At the DFT-PBEsol level, a sheet of Sn3S4Se2 (+1.5% biaxial strain in its plane) (remark: doubtful) shows an ionization energy of 6.26 eV.
At the MACE-MPA-0+D3(BJ) (machine-learned potential) level, BaPbZr2O6 (Amm2) shows a formation energy of -3.05 eV per atom.
According to SevenNet-0 (machine-learned potential), Sc2InAl3Cd3O12 (Cm) has a shear modulus (Hill average) of 36.94 GPa, a Young's modulus (Hill average) of 102.5 GPa, a Poisson's ratio (Hill average) of 0.387, a longitudinal speed of sound in a polycrystal of 6.202 km/s, a transverse speed of sound in a polycrystal of 2.665 km/s and an elastic Debye temperature of 387.5 K.
At the DFT-PBE level, RuCoSn2 (P2_1) (+1% (010) biaxial strain, out-of-plane dimension fixed) (remark: doubtful) shows a density of states within about 0.2 eV of the Fermi level of 0.504 states/eV per atom and a spin polarisation near the Fermi level of -47.63 %.
According to DFT (LDA), MgYAuCd (F-43m) (remark: doubtful: it includes the strain energy of another functional's geometry) has a formation energy of -0.56 eV per atom.
At the DFT-PBEsol level, CsAu (Pm-3m) (uniaxially strained by -0.75% along [111]) shows a hole mass (harmonic mean over directions) of 0.104 m_e.
At the PET-OMAD-S (machine-learned potential) level, BeGeBi2 (P3m1) shows an elastic constant C44 of 17.33 GPa, a Poisson's ratio (Hill average) of 0.297, a longitudinal speed of sound in a polycrystal of 3.133 km/s, a transverse speed of sound in a polycrystal of 1.683 km/s and an elastic Debye temperature of 185.0 K.
According to rev-vdW-DF2, WSn3Se3Te5 (P3m1) has a formation energy of -0.01 eV per atom.
At the WC level, an isolated sheet of PbCl2 (remark: without LO-TO splitting) shows a highest zone-center phonon of 186 cm⁻¹.
At the DFT (LDA) level, Mg2InGaO5 (P63/mmc) (remark: doubtful: it includes the strain energy of another functional's geometry) shows a formation energy of -2.34 eV per atom.
At the DFT (LDA) level, Ta3WC4 (Pmmm) shows a formation energy of -0.52 eV per atom.
At the DFT-r2SCAN level, In6PN5 (P31m) shows a formation energy of -0.08 eV per atom.
At the PET-OMat-S (machine-learned potential) level, cubic CsPbCl3 (Pm-3m) shows a shear modulus (Hill average) of 9.41 GPa, a Young's modulus (Hill average) of 24.69 GPa, an elastic constant C11 of 49.09 GPa, an elastic constant C12 of 8.33 GPa, an elastic constant C44 of 5.27 GPa and a Poisson's ratio (Hill average) of 0.312. As measured, it has a shear modulus of 5.67 GPa (cubic perovskite, 323 K, Hill average of single-crystal constants, pulse ultrasonic elastic constants), a C44 of 5.04 GPa (by ultrasound) and a Poisson's ratio of 0.373 (cubic perovskite, 323 K, Hill average of single-crystal constants, pulse ultrasonic elastic constants).
At the DFT (LDA) level, 1T-WS2 shows a density of states within about 0.2 eV of the Fermi level of 0.402 states/eV per atom, a mean Fermi velocity of 4.317 10⁵ m/s, a shear modulus (Hill average) of 46.77 GPa, a Young's modulus (Hill average) of 114.0 GPa and a Poisson's ratio (Hill average) of 0.218. As measured, WS2 (P63/mmc) has a Young's modulus of 302.4 GPa (monolayer).
At the DFT-PBE level, ordered In0.5Al1.5O3 (Pm) shows a formation energy of -2.36 eV per atom.
At the DFT-PBEsol level, ordered Cd0.5Hg0.5S (P-4m2) (uniaxially strained by +2% along [110]) shows a mean transverse strain of -0.859 %.
According to BKS (force field), quartz (SiO2) (P3_221) ((0001) in-plane biaxial strain of -3%) (remark: without LO-TO splitting) has a highest zone-center phonon of 1230 cm⁻¹. As measured, unstrained SiO2 (P3221) has a highest zone-centre phonon of 1157 cm⁻¹ (1.5 K, infrared reflectivity fit).
According to PET-OMat-S (machine-learned potential), SbFeNi2O6 (R3) has a volume of 10.9 Å³ per atom.
According to DFT-PBEsol, chalcopyrite ZnGeAs2 (-1.5% (110) biaxial strain, out-of-plane dimension fixed) has a mean distance to the nearest neighbour of 2.411 Å, a shortest distance from As to its first shell of neighbours of 2.409 Å and a longest distance from As to its first shell of neighbours of 2.428 Å.
At the PET-MAD-S 1.6+D3(BJ) (machine-learned potential) level, Ga4TeSe3 (P-3m1) (+4.5% shear strain between [11-20] and [0001]) shows an energy relative to the unstrained cell of 1.540 meV/atom and a shear stress of 0.341 GPa.
At the DFT-PBEsol level, NbTiCN (R3m) shows a formation energy of -1.23 eV per atom.
According to DFT-PBE, ordered Cs0.75Rb0.25Cl (Cmmm) (uniaxially strained by +2% along [010]) has a volume of 36.2 Å³ per atom.
According to PBE+D3(BJ), ordered WSe0.25Te1.75 (Pm) has a lattice constant a of 6.197 Å, a lattice constant b of 3.461 Å, a lattice constant c of 13.52 Å, a density of 9.781 g/cm³, a mean distance to the nearest neighbour of 2.721 Å and a β of the conventional cell of 91.86 °.
According to GW (G0W0 from PBE), ScGaAl2O6 (R3) has a calculated smallest direct gap of 6.641 eV.